{"formula": "Cu2AlN2I", "sg": "I-4m2", "xc": "PET-OMAD-S (machine-learned potential)", "remark": "without LO-TO splitting", "ω_max(Γ) [cm^-1]": 543}
{"formula": "GaN(10-10) surface", "case": "5.6 Å film", "xc": "HSE06@PBE", "conduction band minimum below the vacuum level [eV]": 3.63, "measured": "electron affinity 4.06 eV ((10-10) face, scanning tunnelling spectroscopy in vacuum)"}
{"formula": "WMoSi4(110) surface", "sg": "Cmme", "case": "3.9 Å film", "xc": "DFT-r2SCAN", "theoretical energy gap [eV]": 0.00}
{"formula": "Sr2HfTiO6", "sg": "P4/mmm", "xc": "RPBE", "volume [Å^3/atom]": 13.5}
{"formula": "Se(110) surface", "sg": "Pbam", "case": "7.2 Å film", "xc": "SevenNet-l3i5 (machine-learned potential)", "specific surface energy [J/m^2]": 0.02, "measured": "Se (P3121): mean surface energy 0.291 J/m² (sessile drop)"}
{"formula": "ZrPtSi(110) surface", "sg": "F-43m", "case": "8.6 Å film", "xc": "DFT-PBEsol", "specific surface energy [J/m^2]": 2.17}
{"formula": "Pb4Sn4S4Te3Se", "sg": "I4/mmm", "xc": "PET-OMAD-S (machine-learned potential)", "formation energy [eV atom⁻¹]": -0.38}
{"formula": "FeCoNi(100) surface", "sg": "C2/m", "case": "6.0 Å film", "xc": "PET-OMat-S (machine-learned potential)", "specific surface energy [J/m^2]": 2.00}
{"formula": "TaNb2N3", "sg": "Amm2", "case": "W substituting for Ta, 20% W", "xc": "PW91", "near-Fermi-level density of states (DOS, window half-width ≈ 0.4 eV) [states/eV per atom]": 0.090}
{"formula": "Ir(001) surface", "case": "3.8 Å film", "xc": "DFT-PBEsol", "mean nearest-neighbor separation [angstrom]": 2.577, "slab thickness between the outermost nuclei [angstrom]": 1.725, "min. internuclear distance [angstrom]": 2.577}
{"formula": "Ga5As4Sb", "sg": "Cm", "case": "neutral point defect F_i, 30-atom cell", "xc": "PBEsol+D3", "theoretical energy gap between occupied and unoccupied states [eV]": 0.000}
{"formula": "GaAlO3", "sg": "R32", "case": "point defect Zn_Al, 12.5% Zn", "xc": "DFT-r2SCAN", "theoretical maximum gap around the Fermi energy [eV]": 4.391, "theoretical energy gap between occupied and unoccupied states [eV]": 0.000, "measured": "GaAlO3 (alloy, R-3c): band gap 6.45 eV (film, XPS energy-loss onset)"}
{"formula": "As", "case": "sheet", "xc": "DFT-PBE", "conduction band minimum below the vacuum level [eV]": 3.80}
{"formula": "gamma-TeO2(001) surface", "case": "8.8 Å film", "xc": "DFT-PBE", "specific surface energy [J/m^2]": 0.43}
{"formula": "rock-salt HfN", "sg": "Fm-3m", "xc": "PET-OMAD-S (machine-learned potential)", "longitudinal sound speed in the polycrystalline material [km/s]": 5.822, "polycrystalline shear wave velocity [km/s]": 3.369, "Debye temperature (elastic) [K]": 495.1, "measured": "Debye temperature 291 K (NaCl type, 298 K, diffraction, X-ray Debye-Waller factors)"}
{"formula": "SnSi5C6", "sg": "P31m", "case": "Al substituting for Si (site 2 of 2), 1 in 15", "xc": "DFT-r2SCAN", "cell parameter a [angstrom]": 5.475, "cell parameter along the c axis [angstrom]": 5.190, "⟨d⟩ from the doped site to its 4 NNs [angstrom]": 2.011, "relative change in volume per atom [%]": 0.874}
{"formula": "SiGeO4", "sg": "I41md", "xc": "SevenNet-0 (machine-learned potential)", "volume [Å^3/atom]": 8.9}
{"formula": "Mg6SiSnGe", "sg": "Imm2", "xc": "MACE-MPA-0+D3(BJ) (machine-learned potential)", "VRH shear modulus G [GPa]": 30.63, "E_VRH [GPa]": 77.82, "highest Γ-point phonon frequency of the simulation cell [cm^-1]": 300.2, "mixing energy relative to Mg6SiGe2 and Mg6SiSn2 in the Immm structure [meV atom⁻¹]": 5.881, "Poisson's ratio from the Hill-averaged bulk and shear moduli": 0.271, "longitudinal sound speed in the polycrystalline material [km/s]": 5.640}
{"formula": "Al2CS(11-20) surface", "sg": "R3m", "case": "5.2 Å film", "xc": "DFT-PBEsol", "conduction band minimum below the vacuum level [eV]": 4.44}
{"formula": "Sn2Ge2S3Te", "sg": "Pm", "xc": "rSCAN", "directionally averaged hole effective mass (harmonic mean) [m0]": 0.602}
{"formula": "MgO", "sg": "Fm-3m", "xc": "DFT-PBE", "remark": "doubtful: it includes the strain energy of another functional's geometry", "formation energy [eV atom⁻¹]": -2.68, "measured": "formation enthalpy -601.7 kJ/mol, or -3.118 eV/atom (298 K, Kubaschewski thermochemical tables)"}
{"formula": "HfZrGeSiO8", "sg": "I-4", "xc": "DFT-PBEsol", "formation energy [eV atom⁻¹]": -2.97}
{"formula": "CoCuSi4", "sg": "R-3m", "xc": "DFT-PBEsol", "cell parameter a [angstrom]": 3.855, "cell parameter along the c axis [angstrom]": 18.81}
{"formula": "AuO2", "case": "(001) film, about 7 Å thick, with Cu for the outermost Au", "xc": "DFT-PBEsol", "mean nearest-neighbor separation [angstrom]": 1.967, "out-of-plane distance between the outermost atoms [angstrom]": 4.934, "shortest interatomic distance between a substituted site and the remainder of the film [angstrom]": 1.884}
{"formula": "Au(110) surface", "case": "13.3 Å film", "xc": "PBE+D3(BJ)", "remark": "doubtful: it includes the strain energy of another functional's geometry", "specific surface energy [J/m^2]": 1.56, "measured": "Au (fcc, Fm-3m): mean surface energy 1.4 J/m²"}
{"formula": "Bi2BrI5", "sg": "Cm", "xc": "PBE+D3(BJ)", "formation energy [eV atom⁻¹]": -0.82}
{"formula": "rutile TiO2(101) surface", "case": "9.9 Å film", "xc": "DFT-PBEsol", "specific surface energy [J/m^2]": 1.11, "measured": "TiO2 (rutile, P42/mnm): mean surface energy 2.2 J/m² (anhydrous surface)"}
{"formula": "TiTaSi4(010) surface", "sg": "Amm2", "case": "7.1 Å film", "xc": "SevenNet-0 (machine-learned potential)", "specific surface energy [J/m^2]": 1.60}
{"formula": "MnFe", "sg": "Pm-3m", "case": "(110) surface, 9.7 Å film", "xc": "DFT (LDA)", "remark": "doubtful", "WF [eV]": 5.20}
{"formula": "InGaSe2", "sg": "P63mc", "case": "sheet, 1 layer", "xc": "PBE+D3(BJ)", "remark": "doubtful", "ionisation energy [eV]": 6.04}
{"formula": "Fe3NiB2", "sg": "Fmm2", "xc": "revPBE", "magnetic moment per atom [Bohr magnetons per atom]": 0.99}
{"formula": "CeLaAl2Si2", "sg": "Imm2", "xc": "PET-OMat-S (machine-learned potential)", "volume [Å^3/atom]": 22.2}